1. RhPt2Ge4 (space group C2/m): r2SCAN density of states within about 0.2 eV of the Fermi level 0.235 states/eV per atom
2. AlScYLaO6 (space group R3): SevenNet-l3i5+D3(BJ) (machine-learned potential) volume 12 Å³/atom
3. iron monogermanide (space group Pm-3m): MACE-MPA-0 (machine-learned potential) volume 12 Å³/atom [lab value: FeGe (P213): volume 12.89 Å³/atom (diffraction)]
4. niobium diarsenide (space group C2/m): r2SCAN formation energy -0.6 eV/atom
5. HgSbTeI (space group Cm), (010) surface, 10.6 Å film: LDA electron affinity 4.3 eV
6. discandium trisulfide (space group Fddd), (001) slab, 5.5 Å film: r2SCAN surface energy 0.7 J/m2
7. ZnTlCl3 (space group C2/m), (001) slab, 4.9 Å film: PBEsol calculated band gap 4.2 eV
8. Al2CoF9 (space group P-3m1), neutral F-site vacancy (V(F)) (next to 1 Al and 1 Co), 36-atom cell: r2SCAN density of states within about 0.4 eV of the Fermi level 0.134 states/eV per atom, spin polarisation near the Fermi level -100 %, net spin moment of the cell 11 μB, largest spin moment on one atom 3.139 μB